| compound | space group | theory | remark | calculated E_gap [eV] | lab value |
|---|---|---|---|---|---|
| RbIO2F2 | Pca2_1 | HSE06 hybrid DFT | - | 5.70 | - |
| Rb3SbH2 | P-1 | HSE06 hybrid DFT | - | 2.10 | - |
| Cs2NaMnO4 | P2_1/m | HSE06 hybrid DFT | - | 3.58 | - |
| PdS2 | Pnnm | HSE06 hybrid DFT | - | 0.00 | PdS2 (Pbca): band gap 0.8 eV (powder, upper end of quoted experimental range 0.7-0.8 eV) |
| La2ScRh4Sb3 | P-4m2 | r2SCAN meta-GGA | - | 0.00 | - |
| Ba6Ge2NH | P21/c | HSE06 hybrid DFT | - | 0.89 | - |
| LiTl(CO3)2 | R-3 | HSE06 hybrid DFT | - | 3.44 | - |
| Sr2CaGeO | P4/mmm | HSE06 hybrid DFT | - | 0.00 | - |
| K2HfBr6 | P21/c | r2SCAN+rVV10 | - | 3.75 | - |
| TlErGeBr6 | P312 | HSE06 hybrid DFT | 4f levels left out | 3.95 | - |
| Li3SrOsN3 | R-3 | HSE06 hybrid DFT | - | 0.88 | - |
| Sc3CoSi3 | C2/m | HSE06 hybrid DFT | - | 0.00 | - |
| CsNaPH | P3m1 | HSE06 hybrid DFT | - | 2.00 | - |
| CoGaCr2O6 | R3 | HSE06 hybrid DFT | - | 3.51 | - |
| SrCuSb | P-6m2 | HSE06 hybrid DFT | - | 0.00 | - |
| Eu2CrH6 | Fm-3m | HSE06 hybrid DFT | - | 0.00 | - |
| CH8GaN | C2/c | HSE06 hybrid DFT | - | 6.42 | - |
| CsNaNpBr6 | P-31c | HSE06 hybrid DFT | - | 3.25 | - |
| CeScO2Se | P4mm | HSE06 hybrid DFT | - | 3.21 | - |
| C16H17BrClNO2 | P-1 | HSE06 hybrid DFT | - | 5.27 | - |
| K3BiS3 | P2_13 | HSE06 hybrid DFT | - | 3.42 | - |
| RaAlSi5O2N7 | P1 | r2SCAN meta-GGA | - | 4.37 | - |
| KMnAlH6 | P-6m2 | HSE06 hybrid DFT | - | 2.29 | - |
| CsTl2ZnBr5 | I4/mcm | r2SCAN+rVV10 | - | 3.48 | - |